Calculated properties

SnBiSbTe4, ultrathin sheet; HSE03 (remark: doubtful); electron affinity χ: 4.3 eV
monoclinic hafnium titanium silicide HfTi3Si4 (Pm), neutral Si-site vacancy (V_Si) (site 1 of 4), periodic cell with 32 atoms; revTPSS; D(E) averaged from about 0.4 eV below to about 0.4 eV above E_F: 0.506 states/eV per atom
monoclinic scandium indium oxide Sc3InO6 (Pc); r²SCAN; crystal density: 4.927 g/cc; ⟨d_NN⟩: 2.085 Å; a-axis lattice constant: 5.389 Å; lattice constant b: 5.527 Å; c-axis lattice parameter: 9.488 Å; interaxial angle β in the conventional cell: 124.5 degrees
tetragonal tin fluoride SnF4 (I4/mmm); PET-MAD-S 1.6+D3(BJ) (machine-learned potential); volume per atom: 13 Å3/atom; vs observed: volume 13.01 Å³/atom (diffraction)